Simulation summary

Q: What does PBEsol give for ScPd2Zn3 (P6/mmm) (remark: doubtful)?
A: The lowest optical phonon at the zone centre (negative if imaginary) is 28.41 cm⁻¹.

Q: What does r²SCAN+rVV10 give for NbTaCr (Imma)?
A: The formation energy is 0.14 eV/atom.

Task: estimate the HSE06 result for Be<sub>3</sub>SO<sub>2</sub> (Cmc2<sub>1</sub>).
Answer: density 2.821 g/cm³, mean distance to the nearest neighbour 1.746 Å, lattice constant a 8.947 Å, lattice constant b 5.046 Å, lattice constant c 4.750 Å and mean distance from O to its 4 nearest neighbours 1.691 Å

Q: What does DD-r²SCANH give for AuCuGa2O4 (P-6m2) (at 4 GPa)?
A: The theoretical band gap is 1.88 eV.

Task: estimate the PBEsol result for ZrPb2 (P21/m).
Answer: volume 24.6 Å³/atom

Q: What does PBEsol give for Hf3Zn2In (P4/mmm)?
A: The formation energy is -0.20 eV/atom.

Task: estimate the PBEsol result for Ga<sub>6</sub>P<sub>3</sub>SbAs<sub>2</sub> (Cm) (remark: without LO-TO splitting).
Answer: highest zone-center phonon 362 cm-1

Q: What does PBEsol give for YSc<sub>2</sub>AlN<sub>4</sub> (R-3m) (+0.8% equibiaxial strain in (10-10)) (remark: without LO-TO splitting)?
A: The highest zone-center phonon is 658 cm-1.

Task: estimate the optPBE-vdW result for MnFe2Ru (I4/mmm).
Answer: formation energy 0.11 eV/atom

Q: What does PET-OMat-S (machine-learned potential) give for Ta<sub>2</sub>Ni (Fmmm)?
A: The volume is 15.7 Å³/atom.
Experiment gives Ta2Ni (I4/mcm) a volume of 15.69 Å³/atom (diffraction).

Q: What does AM05 give for ZrTiAs (I4/mmm)?
A: The density of states within about 0.2 eV of the Fermi level is 0.537 states/eV per atom.

Task: estimate the MACE-MPA-0+D3(BJ) (machine-learned potential) result for MgIn<sub>2</sub>SnAs<sub>4</sub> (I-42m).
Answer: bulk modulus 59 GPa